Computed values

Ga3AsSb2(100) surface (space group I-4m2), 8.5 Å film; DFT (PBEsol); theoretical bandgap 0.40 eV
NaBi, (110) film, about 7 Å thick ({100} on the underlying cubic axes), with Li for the outermost Na; WC; theoretical bandgap 0.00 eV
Pd2PtNi3Ge2Si (space group Pm); RPBE; theoretical bandgap 0.00 eV
YAlO3(11-20) surface (space group P3m1), 6.6 Å film; DFT (PBEsol); theoretical bandgap 3.63 eV
TiFeI6 (space group R3); HSEsol (remark: doubtful); theoretical bandgap 1.19 eV
ordered InAs0.5P0.5 (space group P3m1); hybrid DFT (HSE06); theoretical bandgap 0.65 eV
rutile HfO2 (space group P42/mnm), (001) surface, 9.7 Å film; DFT (PBE); theoretical bandgap 3.92 eV [expt.: bulk HfO2 (amorphous): band gap 5.7 eV (electron energy loss spectroscopy)]
Th2S3-type Ti2O3; SCAN; theoretical bandgap 0.27 eV [expt.: Ti2O3 (α, R-3c): band gap 0.1 eV (approximate value)]
Zr2VC3 (space group Immm); DFT (PBEsol); theoretical bandgap 0.00 eV
Zn2Cu3(001) surface (space group Immm), 13.3 Å film; DFT (PBEsol); theoretical bandgap 0.00 eV
ordered W0.75Mo0.25Se0.25S1.25Te0.5 (space group Pm); HSE06@PBE; theoretical bandgap 1.18 eV
paraguanajuatite (Bi2Se3), freestanding sheet, 2 layers; DFT (LDA); theoretical bandgap 0.43 eV [expt.: Bi2Se3 (tetradymite-type, 2 quintuple layers, R-3m): optical gap 0.8 eV (few layers, film, 2 layers, optical absorption)]